Calculated properties

Co₃Ni (Pm-3m), under 6 GPa pressure
functional: MEAM (force field)
mean atomic volume: 10.7 A^3/atom

ScAl₅N₆ (P-4m2)
functional: DFT (r2SCAN)
mean atomic volume: 11.0 A^3/atom

RbK₂NbO₄ (I-42m)
functional: DFT-PBEsol
mean atomic volume: 21.9 A^3/atom

Sc₆Bi₂PS₃ (C2/m)
functional: DFT (r2SCAN)
mean atomic volume: 20.9 A^3/atom

CuTeF6 (Fm-3m)
functional: r²SCAN+D3(BJ)
mean atomic volume: 16.7 A^3/atom

Mg₂Cd₂Zn₂SO₅ (C2)
functional: DFT (r2SCAN)
mean atomic volume: 14.5 A^3/atom

potassium palladium(II) chloride (P4/mmm)
functional: DFT-PBEsol
mean atomic volume: 28.5 A^3/atom
observed: volume 28.77 Å³/atom (diffraction)

ZrTi₂N (Cmmm)
functional: hybrid DFT (HSE06)
mean atomic volume: 15.0 A^3/atom

SrCaMg₃Ga (R3m)
functional: PET-OMat-S (machine-learned potential)
mean atomic volume: 27.6 A^3/atom

VCrRu₂ (P4/mmm)
functional: DFT (LDA)
mean atomic volume: 12.8 A^3/atom

Ir₂CuZn (P4mm), +1.5% axial strain in the [100] direction
functional: vdW-DF2
mean atomic volume: 15.2 A^3/atom

LiTiPtIn (F-43m)
functional: DFT (r2SCAN)
mean atomic volume: 15.8 A^3/atom